DFT results

Within PET-OMAD-S (machine-learned potential), Zn2SSe (P-4m2) (+3% biaxial strain in the (001) plane) is found to have a mean atomic volume of 21.2 A^3/atom.
gallium phosphide (under an applied pressure of 0.5 GPa) was studied in PET-MAD-S 1.6 (machine-learned potential), where its mean atomic volume equals 20.1 A^3/atom. In the lab, GaP (F-43m) at ambient pressure shows a volume of 20.24 Å³/atom (diffraction).
Within r2SCAN, D019 MoRh3 (P63/mmc) is found to have a mean atomic volume of 14.0 A^3/atom. Experimentally, it has a volume of 14.02 Å³/atom (diffraction).
Within PET-OMAD-S (machine-learned potential), α-AlF3 (R-3c) is found to have a mean atomic volume of 11.2 A^3/atom. As measured, AlF3 (R-3c) has a volume of 10.90 Å³/atom (diffraction).
B₂SbP (No. 115) was studied in PET-OMAD-S (machine-learned potential), where its mean atomic volume equals 14.4 A^3/atom.
Within PET-OMat-S (machine-learned potential), TiMoSi (No. 156) is found to have a mean atomic volume of 16.1 A^3/atom.
CaAl2Si2-type BaCd₂As₂ was studied in PBEsol, where its mean atomic volume equals 26.7 A^3/atom.
Within PBEsol, TaMo (No. 129) is found to have a mean atomic volume of 16.4 A^3/atom.